monoclinic GaAlO3 (C2/m) (+1.6% uniaxial strain along [100], other dimensions held) was studied in PBEsol, where its mean nearest-neighbour distance equals 1.813 angstrom, its minimum first-shell coordination distance d_min of O equals 1.770 angstrom and its d_max from O to its first coordination shell equals 2.071 angstrom.
Within PBE, K2Au4CdS4 (Ibam) (biaxially strained by +1% in the (010) plane) is found to have a lattice parameter a of 7.158 angstrom, a b-axis length of 10.74 angstrom, a unit-cell parameter c of 14.98 angstrom, a mass per unit volume of 6.379 g/cc, a mean nearest-neighbour distance of 2.537 angstrom and a minimum first-shell coordination distance d_min of S of 2.328 angstrom. In experiments on K2Au4CdS4 (Ibam), a = 6.973, b = 10.568, c = 14.69 Å (diffraction, on the paper's own axes).
CrTe2 (Pa-3) (magnetic moments reversed on every other (111) plane) was studied in PBEsol, where its DOS within ~0.4 eV of EF equals 0.700 states/eV per atom, its maximum site-projected spin moment equals 2.610 Bohr magnetons and its ΔE vs. ferromagnetic start equals 63.93 meV per Cr atom.
Within LDA, 2H-Si0.5Ge0.5 is found to have an atomic volume of 20.6 Å^3/atom.
CaMn2F10 (C2) was studied in r2SCAN, where its net spin moment equals 0.46 μB per atom.
Ga2AlAs3 (Imm2) (-1% biaxial strain in the (001) plane) was studied in PBEsol, where its lowest q = 0 optical phonon frequency ν_opt (minus sign if imaginary) equals 74.25 cm⁻¹.
Zr3Mo2Si3 (P63/mcm) was studied in MACE-MPA-0 (machine-learned potential) (remark: without LO-TO splitting), where its top zone-centre optical mode equals 336 cm⁻¹.
Within LDA, ordered Hf0.25Zr0.5Ti0.25O2 (Pm) (+1% [001] uniaxial strain) is found to have a hole eff. mass (directional harmonic avg.) of 2.529 m_e, a strain energy of 0.191 meV/atom and an applied uniaxial stress (σ > 0 for tension) of 0.398 GPa.